Task: estimate the r2SCAN+rVV10 result for V2SrO6 [C2/m].
Answer: shear modulus 35 GPa and Young's modulus 85 GPa

As measured, AgF2 (Pbca) has a formation enthalpy of -360 kJ/mol (298 K).
Task: estimate the DFT (r2SCAN) result for AgF2 [I-4m2].
Answer: E_f -1.16 eV/atom

Task: estimate the DFT (r2SCAN) result for AlSbO4 [I4_1md].
Answer: magnetization M 0.00 μ_B/atom

Task: estimate the r2SCAN+rVV10 result for TaNa3S4 [P-43m].
Answer: magnetization M 0.00 μ_B/atom

In experiments on Fe3O4 (Fd-3m), the volume is 10.53 Å³/atom (10 K, diffraction).
Task: estimate the r2SCAN+U result for Fe3O4 [Cmc2_1].
Answer: volume 9.9 Å³ per atom

Q: What does DFT (r2SCAN) give for Fe2KF6 [Cmmm]?
A: The E_f is -2.70 eV/atom.

Q: What does DFT (r2SCAN) give for HfMnSr2O6 [I4/m]?
A: The band gap of the r2SCAN starting point for G0W0 is 2.44 eV.

Measurements on NbFeO4 (P2/c) find an optical gap of 2.04 eV (monoclinic, powder, diffuse reflectance).
Task: estimate the r2SCAN+U result for NbFeO4 [P2/c].
Answer: calculated direct band gap 2.90 eV

Task: estimate the DFT (r2SCAN) result for YFe4P2 [P42/mnm].
Answer: density ρ 6.40 g/cm3, formation energy with respect to competing phases 40 meV atom⁻¹, cohesive energy of the solid 4.87 eV/atom and density of states at the Fermi level 0.49 per eV per atom

Q: What does DFT (r2SCAN) give for BeIrOsThSi [P2_1/m] (no spin)?
A: The density ρ is 13.18 g/cm3, the cohesive energy of the solid is 6.71 eV/atom and the density of states at the Fermi level is 0.66 per eV per atom.

Q: What does r2SCAN+rVV10 give for CsLuSnS4 [P21]?
A: The bulk modulus B0 is 27 GPa.

Q: What does DFT (r2SCAN) give for LaZn2 [Imma]?
A: The magnetization M is 0.00 μ_B/atom.

Task: estimate the DFT-PBE result for CrAl3O6 [R32].
Answer: E_f -2.71 eV/atom

Task: estimate the r2SCAN+rVV10 result for Ni2BiNaO6 [P312].
Answer: magnetization M 0.00 μ_B/atom

Task: estimate the r2SCAN+rVV10 result for ReBe2O5F [P-1].
Answer: volume 12.3 Å³ per atom

Task: estimate the r2SCAN+rVV10 result for Ag2Te4IBr [C2].
Answer: E_f -0.14 eV/atom

Q: What does DFT (r2SCAN) give for TiSrAs2O6 [R-3]?
A: The calculated Eg is 1.98 eV.

Q: What does DFT (r2SCAN) give for RhY4C2O [P6_3/mmc]?
A: The E_f is -1.18 eV/atom.

As measured, MgSO4 (Pnma) has a volume of 11.30 Å³/atom (4 K, diffraction).
Q: What does hybrid DFT (HSE06) give for MgSO4 [I-4]?
A: The volume is 17.7 Å³ per atom.

Q: What does r2SCAN+U give for TiTaO4 [C2/m]?
A: The calculated Eg is 0.47 eV.

Task: estimate the r2SCAN+rVV10 result for RhTeCl [P6_3mc].
Answer: magnetization M 0.00 μ_B/atom

Task: estimate the r2SCAN+rVV10 result for AgCs3Cl4 [P-4m2].
Answer: density ρ 4.21 g/cm3, formation energy with respect to competing phases 22 meV atom⁻¹ and cohesive energy of the solid 3.25 eV/atom

Task: estimate the DFT (r2SCAN) result for α-Y2Si2O7.
Answer: magnetization M 0.00 μ_B/atom

Q: What does hybrid DFT (HSE06) give for Be2CsF5 [P321]?
A: The E_f is -3.34 eV/atom.